DFT results

Compound  Symmetry  Case  Theory  Result  observed
PtF4  I41md, no. 109  -  LDA  average volume per atom 11.8 Å^3/atom  PtF4 (Fdd2): volume = 12.71 Å³/atom (293 K, diffraction)
ordered Ga1.5Al0.5Se0.5Te2.5  Cm, no. 8  (010)-oriented surface, 8.3 Å slab  PBEsol  calculated minimum direct band gap 1.287 eV  -